Calculated properties

MnAs (F-43m) by DFT (r2SCAN) -> volume per atom 23.4 Å³/atom; vs measured: MnAs (Pnma): volume = 16.73 Å³/atom (diffraction)
Fe3AlO6 (R32), transition: Néel by PBE+U fit to orders -> Curie–Weiss temperature Θ_CW from exchange parameters fitted to magnetic orderings -1161 K
CsCl-type MnRh by DFT (r2SCAN) -> ε_misfit on Si(111) (best match with symmetry retained) 3.6 %, minimum matching area on Si(111) within 2% lattice mismatch 103 Å², misfit strain ε on Si(111) (optimal simple match with symmetry preserved) 10.3 %, misfit strain for the best simple lattice match to Si(111) 10.3 %
Mg2NiCo2Se5 (P-4m2), transition: Néel by PBE disordered spins, mean field -> T_N^MFA (disordered-spin method) 292 K
manganese(II) oxide (P4_2/mnm) by PBE+U -> volume per atom 14.6 Å³/atom; vs measured: MnO (Fm-3m): volume = 10.99 Å³/atom (diffraction)
Mn5Ni2GaSn (P3m1) by DFT (r2SCAN) (remark: the magnetic order is undecided) -> net magnetic moment μ 0.00 Bohr magnetons per atom
LaMnAsO (R-3m) by r²SCAN+rVV10 -> maximum atomic magnetic moment μ_max 3.97 μ_B, magnetic polarization J 0.00 T, energy of the lowest non-ferromagnetic order relative to the ferromagnetic state -334 meV per magnetic atom; vs measured: LaMnAsO (tetragonal, P4/nmm): ordered moment = 3.34 μB (powder, for Mn, 2 K, neutron diffraction)
Ce4Fe3B6 (R-3m) by DFT (r2SCAN) -> heat of formation -0.37 eV/atom
MnCo3Si2 (P-3m1) by DFT (r2SCAN) -> heat of formation -0.48 eV/atom
La2Mn2Si2O (P4_2/nmc) by DFT (r2SCAN) -> heat of formation -1.25 eV/atom
CrVO3 (R-3) by r²SCAN+U -> heat of formation -2.44 eV/atom
YMnAsO (P4/nmm) by r²SCAN+rVV10 -> heat of formation -1.96 eV/atom
Ba2AlF7 (P4_2/m) by r²SCAN, of the electrons alone -> refractive index 1.447, Δn 0.031
rock-salt lithium chloride (Fm-3m) by DFT (r2SCAN) -> volumetric mass density 2.11 g cm⁻³, E_compound − E_competing phases -2017 meV atom⁻¹, cohesive energy E_c 3.51 eV/atom; vs measured: density = 2.07 g/cm³ (cubic, 298 K), cohesive energy = 165.2 kcal/mol, or 3.582 eV per atom
cubic lanthanum aluminate (Pm-3m) by DFT (r2SCAN) -> ε_misfit on Si(001) (best match with symmetry retained) 1.7 %, minimum matching area on Si(001) within 2% lattice mismatch 15 Å², misfit strain ε on Si(001) (optimal simple match with symmetry preserved) 1.7 %, misfit strain for the best simple lattice match to Si(001) 1.7 %
Ba2CuTeO6 (I4/mmm) by DFT (r2SCAN) -> maximum atomic magnetic moment μ_max 0.66 μ_B, magnetic polarization J 0.00 T, energy of the lowest non-ferromagnetic order relative to the ferromagnetic state -26 meV per magnetic atom
LiSrFeAs2 (P3m1) by DFT (r2SCAN) -> maximum atomic magnetic moment μ_max 3.38 μ_B, magnetic polarization J 0.00 T, energy of the lowest non-ferromagnetic order relative to the ferromagnetic state -292 meV per magnetic atom
TiFe2Be (Fm-3m) by DFT (r2SCAN) (remark: the magnetic order is undecided) -> net magnetic moment μ 0.49 Bohr magnetons per atom
DyNi4B (P6/mmm) by DFT (r2SCAN) -> work of adhesion at the interface with Ru(0001) calculated with the r2SCAN functional 4.44 J/m2
MnNiAl (P4/mmm) by DFT (r2SCAN) -> heat of formation -0.41 eV/atom
Li2SrF4 (I422) by DFT (r2SCAN) -> volume per atom 12.4 Å³/atom
BaSrAlO2(BO3) (P4bm) by hybrid DFT (HSE06) -> computed E_g^dir 4.90 eV
Mn2Ni2CuGa (I4mm) by DFT (r2SCAN) -> volumetric mass density 8.01 g cm⁻³, cohesive energy E_c 4.01 eV/atom, N(E_F) 0.357 per eV per atom
B2 ScRu (Pm-3m) by DFT (PBEsol) -> modulus of elasticity in shear 58 GPa, modulus of elasticity in tension 154 GPa; vs measured: Young's modulus = 155 GPa (B2)